[DFT-PBEsol] B2NP (I-42d), ε_[100] = -2%, uniaxial: calculated minimum direct energy gap = 2.188 eV
[hybrid DFT (HSE06)] CuScO2 (Pna21): calculated minimum direct energy gap = 2.695 eV [experiment: CuScO2 (3-layer polytype, R-3m): optical gap = 3.88 eV (powder, UV-vis absorption spectra)]
[hybrid DFT (HSE06)] MgCa2Se3 (P-3m1), constrained to the Ca2MgS3 lattice: calculated minimum direct energy gap = 3.895 eV
[hybrid DFT (HSE06)] ceria (CeO2) (Fm-3m), +0.5% (111) biaxial strain: calculated minimum direct energy gap = 3.741 eV, ΔE vs. the undeformed cell = 0.444 meV atom⁻¹, direction-averaged in-plane stress σ_ip (positive for tension) = 1.229 GPa [experiment: unstrained CeO2 (cubic fluorite, Fm-3m): smallest direct gap = 3.27 eV (powder, UV-vis absorption)]
[GW (G₀W₀@r2SCAN)] ordered Al2Se1.5S1.5 (Cm), ε_[001] = +0.5%, uniaxial: calculated minimum direct energy gap = 2.809 eV
[SCAN0] Zn3BeSe4 (I-42m): calculated minimum direct energy gap = 3.990 eV
[HISS+SOC] Ca2MgAsSb (Cmc21): calculated minimum direct energy gap = 1.934 eV
[DD-PBE0+SOC] GaIn2Lu2N5 (R-3m): calculated minimum direct energy gap = 2.076 eV
[DFT-PBEsol] Sn2ZrGeO8 (I-4): calculated minimum direct energy gap = 2.244 eV
[DD-RSH-CAM] CaTe (Pmmn): calculated minimum direct energy gap = 4.615 eV
[rVV10] CrTe2 (P63/mmc) (remark: not the ground state; doubtful): calculated minimum direct energy gap = 0.471 eV
[hybrid DFT (HSE06)] Pb2CaF6 (Immm), constrained to the SrPb2F6 lattice: calculated minimum direct energy gap = 6.156 eV
[ωB97X] CoKTe2 (R3m): calculated minimum direct energy gap = 5.478 eV
[r2SCAN+SOC] Sr4HfPbO8 (P2/m), +2.25% shear strain between [001] and [010]: calculated minimum direct energy gap = 2.456 eV
[HSEsol] Li2O (P42/mnm), +1% biaxial strain in the (001) plane: calculated minimum direct energy gap = 4.925 eV
[HSE06+D3(BJ)] TiZrHfS6 (P3m1): calculated minimum direct energy gap = 1.069 eV, harmonic mean of the directional hole effective masses = 0.552 m0